When hexagonal CaCd5 [P6/mmm] is calculated with MS-B86bl, the ΔE_f is -0.2 eV atom⁻¹.
When orthorhombic Sr4OSe3 [Pmmm] is calculated with r²SCAN, the V/N is 28 Å^3/atom.
We ran HSE on tetragonal TiPtHg [P4/nmm] (under +3.6% shear between [100] and [001]) and found that its DOS near E_F (about ±0.2 eV) is 0.487 states/eV per atom, its energy difference ΔE with respect to the unstrained lattice is 2.612 meV atom⁻¹ and its shear stress σ_s is 1.248 GPa.
We ran PET-OMAD-S (machine-learned potential) on trigonal BaAg2SeTe [P3m1] and found that its ΔE_f is -0.8 eV atom⁻¹.
When SC16 GaAs (ε_biax = +0.75% in the (111) plane) is calculated with GGA-PBEsol (remark: without LO-TO splitting), the highest phonon wavenumber at q = 0 (without LO–TO splitting) is 245 cm-1. As measured, unstrained GaAs (F-43m) has a highest zone-centre phonon of 269.1 cm⁻¹ (polycrystal, 295 K, micro-Raman).
When rhombohedral LaHCl2 [R3m] is calculated with PET-MAD-S 1.6+D3(BJ) (machine-learned potential), the lowest zone-center optical phonon frequency (negative if imaginary) is 143.1 cm-1.
We ran PET-OMat-S (machine-learned potential) on rhombohedral AuBiS2 [R-3m] and found that its lowest zone-center optical phonon frequency (negative if imaginary) is 39.71 cm-1.
We ran GGA-PBEsol on cubic Ba2AuP [Fm-3m] and found that its V/N is 29 Å^3/atom.
We ran HSE on cubic Ba2AuAs [Fm-3m] and found that its ΔE_f is -1.0 eV atom⁻¹.
When orthorhombic MgHfN2 [Pnma] is calculated with PET-OMat-S (machine-learned potential), the average lattice thermal conductivity at room temperature is 21.00 W/(m·K) and the orientation-averaged phonon thermal conductivity at room temperature for isotopically pure material is 21.33 W/(m·K).
We ran r²SCAN on hexagonal TlCoCl3 [P63/mmc] (ε_biax = -1.6% in the (10-10) plane) and found that its V/N is 24 Å^3/atom.
We ran LDA (VWN) on Zr2Pt2Se7Te [P3m1] and found that its DOS near E_F (about ±0.4 eV) is 0.257 states/eV per atom.
When trigonal Sc2InN3 [P-3m1] is calculated with r²SCAN, the V/N is 12 Å^3/atom.
We ran GGA-PBEsol on hexagonal LiBeAs [P63mc] and found that its C13 is 25.09 GPa, its C33 is 147.0 GPa, its C44 is 64.67 GPa, its polycrystalline Poisson's ratio ν (Hill average) is 0.167, its longitudinal sound velocity v_l (polycrystalline) is 6.440 km s⁻¹ and its transverse elastic wave velocity in the polycrystal is 4.073 km s⁻¹.
We ran TASK on monoclinic CsK3Au2Sb2 [Pm] (fixed CsK3Au2As2 cell) and found that its calculated minimum direct band gap is 1.818 eV.
We ran r²SCAN on orthorhombic ZrTi5Ga2N2 [Amm2] and found that its DOS near E_F (about ±0.2 eV) is 0.548 states/eV per atom.
When rhombohedral La4Mg3Ga [R-3m] (uniaxial [1-100] strain of +3%) is calculated with r²SCAN+SOC, the DOS near E_F (about ±0.2 eV) is 1.091 states/eV per atom, the energy difference ΔE with respect to the unstrained lattice is 4.510 meV atom⁻¹ and the uniaxial stress (tension positive) is 1.502 GPa.
We ran HSE on orthorhombic Ga3AlNAs3 [Amm2] and found that its ΔE_f is -0.3 eV atom⁻¹.
We ran MACE-MPA-0 (machine-learned potential) on Ga4AlP4As [Imm2] and found that its bulk modulus B is 82 GPa.
When hexagonal LiLuAg [P-62m] is calculated with r²SCAN, the mass density is 7.670 g/cc, the mean distance to the closest neighbouring atom is 2.830 Å, the unit cell dimension a is 7.205 Å, the c lattice constant is 4.187 Å and the mean separation ⟨d⟩ between silver and its 3 closest neighbors is 2.774 Å.
When orthorhombic BaCa4Bi2O2 [Pmm2] is calculated with HSE, the highest Γ-point phonon frequency of the simulation cell is 433.6 cm-1.
When orthorhombic ScTiNO2 [I212121] is calculated with r²SCAN+rVV10, the V/N is 11 Å^3/atom.
When tetragonal ZnNi2Ga [P4/mmm] is calculated with PET-OMat-S (machine-learned potential), the isotropic shear modulus μ (Hill approximation) is 53.76 GPa, the VRH Young's modulus is 144.3 GPa, the C11 is 225.9 GPa, the C12 is 89.52 GPa, the C13 is 141.8 GPa and the C33 is 172.4 GPa.
When trigonal TiVBr6 [P-31m] is calculated with rVV10, the C44 is 4.09 GPa, the highest Γ-point phonon frequency of the simulation cell is 281.0 cm-1, the highest spin magnetic moment among all atomic sites is 2.186 Bohr magnetons and the polycrystalline Poisson's ratio ν (Hill average) is 0.287.
When monoclinic NaAgO2 [C2/c] is calculated with AM05, the average electron effective mass is 1.41 m_e.
When trigonal Mg2ZnP2 [P3m1] (fixed Mg2ZnAs2 cell) is calculated with HISS+SOC, the calculated band gap is 1.8 eV.
When monoclinic Mg3HgO4 [C2/m] is calculated with TM, the V/N is 11 Å^3/atom.
When orthorhombic Pt2PdGa [Fmmm] is calculated with GGA-PBEsol, the DOS near E_F (about ±0.4 eV) is 0.607 states/eV per atom, the isotropic shear modulus μ (Hill approximation) is 62.29 GPa, the VRH Young's modulus is 171.0 GPa, the highest Γ-point phonon frequency of the simulation cell is 238.3 cm-1, the polycrystalline Poisson's ratio ν (Hill average) is 0.372 and the longitudinal sound velocity v_l (polycrystalline) is 4.364 km s⁻¹.
We ran SevenNet-0 (machine-learned potential) on tetragonal WNi3Ga2 [P4/mmm] (remark: doubtful: it relaxed to a cell whose proportions differ from the given one's by over 8%) and found that its ΔE_f is -0.2 eV atom⁻¹.
We ran TM on rhombohedral Ir2PtAl4 [R-3m] and found that its DOS near E_F (about ±0.2 eV) is 0.260 states/eV per atom.
When orthorhombic Cs2Ag2SiC3 [Pmm2] is calculated with r²SCAN+D3(BJ) (remark: doubtful: the cell and its end members may not have kept one structure), the excess enthalpy over a mechanical mixture of P42/mmc CsAgC2 and P42/mmc CsAgSi2 is 138.3 meV atom⁻¹.
We ran GGA-PBEsol on trigonal BaSrAu2P2 [P-3m1] (remark: without LO-TO splitting) and found that its highest phonon wavenumber at q = 0 (without LO–TO splitting) is 219 cm-1.